When monoclinic Ni3CoGe2Si2 [Pm, #6] (+1.5% biaxial strain in the (001) plane, other dimensions held) is calculated with AM05, the average DOS within approximately ±0.2 eV of the Fermi level is 0.303 states/eV per atom, the strain energy per atom is 7.162 meV per atom and the average in-plane stress (tensile positive) is 5.873 GPa.

When tetragonal SrSi2 is calculated with PET-OMat-S (machine-learned potential), the G_VRH is 35.21 GPa, the VRH Young's modulus is 87.16 GPa, the total energy with respect to the P4332 structure is -22.35 meV per atom, the Poisson's ratio (Hill) is 0.238, the polycrystalline longitudinal sound velocity is 5.443 km s⁻¹ and the polycrystalline shear wave velocity is 3.193 km s⁻¹.

We ran r2SCAN on monoclinic SiCO4 [P2_1, #4] (+1.6% biaxial strain in the (010) plane) and found that its strain energy per atom is 2.389 meV per atom and its average in-plane stress (tensile positive) is 2.795 GPa.

When Na2O [Pn-3m] is calculated with r2SCAN (remark: without LO-TO splitting), the highest Γ-point phonon frequency is 441 cm⁻¹.

When tetragonal In2PSb [P-4m2, #115] is calculated with LDA (remark: doubtful), the G_VRH is 24.71 GPa, the VRH Young's modulus is 64.67 GPa, the stiffness matrix element C11 is 91.50 GPa, the stiffness matrix element C12 is 33.65 GPa, the stiffness matrix element C13 is 44.04 GPa and the stiffness matrix element C33 is 81.17 GPa.

We ran r2SCAN+rVV10 on trigonal Ge2Si5C5 [P3m1, #156] (at 1 GPa) and found that its a-axis lattice constant is 2.962 Å, its lattice parameter c is 19.46 Å, its density is 3.883 g/cm3, its mean NN distance is 1.907 Å, its shortest C–neighbor distance in the first coordination shell is 1.782 Å and its longest C–neighbour distance in the first coordination sphere is 2.061 Å.

We ran PET-OMat-S (machine-learned potential) on In4Al2As3Sb3 [P3m1] and found that its B_0 is 45 GPa.

When SrHfP2 [R-3m] (at 2 GPa) is calculated with PBEsol (remark: without LO-TO splitting), the highest Γ-point phonon frequency is 334 cm⁻¹.

We ran LDA on tetragonal TaScBa2O6 [P4/mmm, #123] (remark: without LO-TO splitting) and found that its highest Γ-point phonon frequency is 776 cm⁻¹.

When BiTe [P-3m1] (-2% biaxial strain in the (0001) plane) is calculated with GFN1-xTB (tight binding), the mean atomic volume is 31 Å³ per atom. In experiments on unstrained BiTe (P-3m1), the volume is 33.89 Å³/atom (diffraction).

When a nanosheet of PbCr2GeI2 is calculated with PBEsol, the net magnetization is 1.4 μB/atom.

When hexagonal Mo2HfN3 [P-6m2, #187] (-1.2% biaxial strain in the (0001) plane) is calculated with r2SCAN, the calculated E_gap is 0.0 eV.

When rhombohedral GaCuO2 [R3m, #160] is calculated with SevenNet-l3i5 (machine-learned potential), the stiffness matrix element C44 is 14.91 GPa, the Poisson's ratio (Hill) is 0.413, the polycrystalline longitudinal sound velocity is 4.762 km s⁻¹, the polycrystalline shear wave velocity is 1.832 km s⁻¹ and the Debye temperature Θ_D from the average sound velocity is 267.3 K.

We ran PBE on tetragonal SiGe5N8 [I-4, #82] (-2% biaxial strain in the (001) plane) and found that its mean atomic volume is 11 Å³ per atom.

We ran PBE on orthorhombic CoB [Cmcm, #63] (-1.2% uniaxial strain along [100]) and found that its calculated E_gap is 0.0 eV. In experiments on unstrained CoB (Pnma), the band gap is 0 eV (a metal, no gap).

When rhombohedral GeSnSTe [R3m, #160] is calculated with PBE, the average electron effective mass is 0.27 m_0.

We ran PBEsol on tetragonal YGd2O2 [I4/mmm, #139] and found that its density is 5.882 g/cm3, its mean NN distance is 2.565 Å, its a-axis lattice constant is 3.869 Å, its lattice parameter c is 16.42 Å and its mean distance between the yttrium site and the 20 closest atoms is 4.207 Å.

When cubic PbTiO3 [Pm-3m] (started as Pm-3m) is calculated with PBE, the enthalpy of formation is -2.3 eV/atom. As measured, PbTiO3 (P4mm) has a formation enthalpy of -1191 kJ/mol (single crystal, 298 K, Knudsen effusion mass spectrometry with DSC heat capacities).

When GaP (-2% biaxial strain in the (110) plane) is calculated with revPBE, the average electron effective mass is 0.38 m_0. In the lab, GaP (F-43m) shows an electron mass of 0.25 m_e (n-type, cyclotron mass, B along [100], pulsed-field cyclotron resonance).

We ran PBE on orthorhombic PbO [Pmn2_1, #31] (on the lattice of SnO) and found that its calculated minimum vertical band gap is 1.729 eV. In experiments on unstrained PbO (P4/nmm), the smallest direct gap is 2.84 eV (300 K, optical absorption).

When Rb2NaBiCl6 [P4/mmm] (+2% biaxial strain in the (001) plane) is calculated with PBE, the strain perpendicular to the (001) plane is -1.098 %.

We ran PBE0 on rhombohedral GaSc3O6 [R3, #146] and found that its calculated E_gap is 7.0 eV.

When tetragonal AgScRb2Cl6 [P4/mmm, #123] (+3% uniaxial strain along [110]) is calculated with PBEsol, the average transverse strain is -0.603 %.

When Nb2RuIrO8 [Cmmm] (-3% uniaxial strain along [010]) is calculated with PBE, the longest O–neighbour distance in the first coordination sphere is 2.041 Å and the average transverse strain is 0.523 %.

When Pt2Ni2GeSi3 [Pm] is calculated with PET-OMat-S (machine-learned potential), the B_0 is 159 GPa.

We ran GLLB-SC on hexagonal Ca5As3H [P6_3/mcm, #193] (-2% biaxial strain in the (0001) plane) and found that its average electron effective mass is 0.87 m_0.

When Pb3ZrHf2O9 [P4/mmm] (at 5 GPa) is calculated with HSE06@PBE, the calculated E_gap is 3.5 eV.

When cubic In4SbAs3 [P-43m, #215] is calculated with HSE06, the calculated E_gap is 0.0 eV.

When monoclinic Rb3Ge3Br2ClI6 [Cm, #8] is calculated with MACE-MPA-0+D3(BJ) (machine-learned potential), the mean atomic volume is 39 Å³ per atom.

When orthorhombic Zn2MgO3 [Imm2, #44] (-1.2% uniaxial strain along [001]) is calculated with PBEsol, the mean atomic volume is 12 Å³ per atom.

When tetragonal Ga2PAs [P-4m2, #115] (+0.5% biaxial strain in the (100) plane) is calculated with PBEsol, the mean atomic volume is 21 Å³ per atom.

We ran PBEsol+D3 on CaSe2 [I4/mmm] (+3% uniaxial strain along [001], other dimensions held) and found that its strain energy per atom is 3.218 meV per atom and its uniaxial stress σ (positive in tension) is 1.367 GPa.